Within DFT (r2SCAN), LaRu₂Si₂ [No. 139] is found to have a density of electronic states g(E) within roughly 0.2 eV on either side of the Fermi level of 0.390 states/eV per atom, a free-carrier plasma energy averaged over all directions of 4.173 eV, an in-plane Drude plasma frequency of 3.369 eV, an unscreened plasma frequency along c of 5.434 eV, a ρ × λ (directional average) of 17.05 10⁻¹⁶ Ω m² and a (ρλ)_ab of 25.41 10⁻¹⁶ Ω m².
merenskyite (palladium ditelluride) (-1.5% uniaxial strain along [11-20]) was studied in PET-MAD-S 1.6 (machine-learned potential), where its volume equals 25.2 Å3/atom. In experiments on unstrained PdTe2 (P-3m1), the volume is 23.90 Å³/atom (113 K, diffraction).
hexagonal palladium monotelluride (-3.6% uniaxial strain along [0001]) was studied in DFT (PBEsol), where its mean transverse strain ε_trans equals 1.190 %.
Within GW (G₀W₀@PBE), Al2NP [Pmc21] is found to have a calculated minimum direct band gap of 1.737 eV.
TiRu₂Ta [No. 123] was studied in DFT (PBE), where its formation energy from the elements equals -0.52 eV/atom.
Within DFT (PBEsol), TiFe [No. 221] is found to have a volume of 12.4 Å3/atom. Measurements on it find a volume of 13.18 Å³/atom (diffraction).
Within Stillinger-Weber (force field), zinc-blende ZnS [F-43m] (-2% biaxial strain in the (001) plane) is found to have a volume of 19.5 Å3/atom. In experiments on unstrained ZnS (F-43m), the volume is 19.78 Å³/atom (diffraction).
Within DFT (PBEsol), Ru₂Ti₃ [No. 139] (on the lattice of Ru2Al3) is found to have a calculated VBM–CBM gap of 0.00 eV.
Within DFT (PBEsol), cubic gallium mononitride is found to have a volume of 11.4 Å3/atom. As measured, GaN (P63mc) has a volume of 11.52 Å³/atom (diffraction).
rutile MgF2 [P42/mnm] was studied in DFT (PBEsol), where its calculated minimum direct band gap equals 6.915 eV. Experiment gives MgF2 (P42/mnm) a band gap of 12.2 eV.
Within DFT (PBEsol), calcite-type magnesium carbonate (+0.8% biaxial strain in the (10-10) plane) is found to have a strain energy per atom of 0.600 meV per atom and a mean in-plane stress (negative in compression) of 1.693 GPa.
LaAuGe [No. 186] (+0.75% biaxial strain in the (0001) plane) was studied in r2SCAN+SOC (remark: doubtful), where its density of electronic states g(E) within roughly 0.2 eV on either side of the Fermi level equals 0.177 states/eV per atom.